Task: estimate the r2SCAN+U result for AlBeO8PSiV (P3).
Answer: atomic volume 11.2 Å^3/atom

Task: estimate the r2SCAN meta-GGA result for CoS (P42/mnm).
Answer: atomic volume 18.5 Å^3/atom
In experiments on CoS (P63/mmc), the volume is 12.66 Å³/atom (diffraction).

Q: What does r2SCAN+rVV10 give for Na4MgWO6 (Fdd2)?
A: The atomic volume is 11.0 Å^3/atom.

Task: estimate the r2SCAN+rVV10 result for Mg2SbSe3Br (P-3m1).
Answer: atomic volume 29.6 Å^3/atom

Task: estimate the r2SCAN meta-GGA result for rhabdophane-type yttrium orthophosphate.
Answer: atomic volume 14.2 Å^3/atom
In experiments on YPO4 (I41/amd), the volume is 11.90 Å³/atom (diffraction).

Task: estimate the r2SCAN meta-GGA result for Mo2N3W (Cm).
Answer: atomic volume 10.9 Å^3/atom

Task: estimate the r2SCAN+rVV10 result for Bi2S5Si (Pna2_1).
Answer: atomic volume 26.1 Å^3/atom

Q: What does r2SCAN+rVV10 give for InPtS4 (P3)?
A: The atomic volume is 22.6 Å^3/atom.

Q: What does r2SCAN meta-GGA give for Pt2Sc5 (C2/c)?
A: The atomic volume is 21.8 Å^3/atom.

Q: What does r2SCAN+U+rVV10 give for titanium(III) fluoride (TiF3) (C2/c)?
A: The atomic volume is 12.9 Å^3/atom.
Measurements on TiF3 (R-3c) find a volume of 14.53 Å³/atom (diffraction).

Q: What does r2SCAN meta-GGA give for H2Mn3 (Cmcm)?
A: The atomic volume is 9.4 Å^3/atom.

Task: estimate the r2SCAN meta-GGA result for RuSbTc5 (Cmce).
Answer: atomic volume 16.4 Å^3/atom

Q: What does r2SCAN+rVV10 give for CMgO5Si (Pc)?
A: The atomic volume is 10.2 Å^3/atom.

Task: estimate the r2SCAN meta-GGA result for CuSc3O6 (Ibca).
Answer: atomic volume 11.6 Å^3/atom

Task: estimate the r2SCAN+rVV10 result for InSc3Se4 (Pm).
Answer: atomic volume 23.1 Å^3/atom

Q: What does r2SCAN meta-GGA give for C3Cr4Nb2 (Amm2)?
A: The atomic volume is 12.3 Å^3/atom.

Q: What does r2SCAN meta-GGA give for Ba3YWAs5 (P-1)?
A: The atomic volume is 32.3 Å^3/atom.

Task: estimate the r2SCAN+rVV10 result for LaPdSb3 (Pbcm).
Answer: atomic volume 26.0 Å^3/atom
Measurements on it find a volume of 25.63 Å³/atom (298 K, diffraction).

Task: estimate the r2SCAN+U result for CoO3Ru (Pmn2_1).
Answer: atomic volume 11.0 Å^3/atom

Task: estimate the r2SCAN meta-GGA result for IrMn3 (I4/mmm).
Answer: atomic volume 13.9 Å^3/atom

Q: What does HSE06 hybrid DFT give for Ni2O5Si (C2/m)?
A: The atomic volume is 11.0 Å^3/atom.

Task: estimate the r2SCAN meta-GGA result for Cr2VW (P4/nmm).
Answer: atomic volume 13.9 Å^3/atom

Q: What does r2SCAN+rVV10 give for AgAs9Ga6 (F-43m)?
A: The atomic volume is 23.2 Å^3/atom.

Q: What does r2SCAN meta-GGA give for As5Ca3InW (Pm)?
A: The atomic volume is 25.4 Å^3/atom.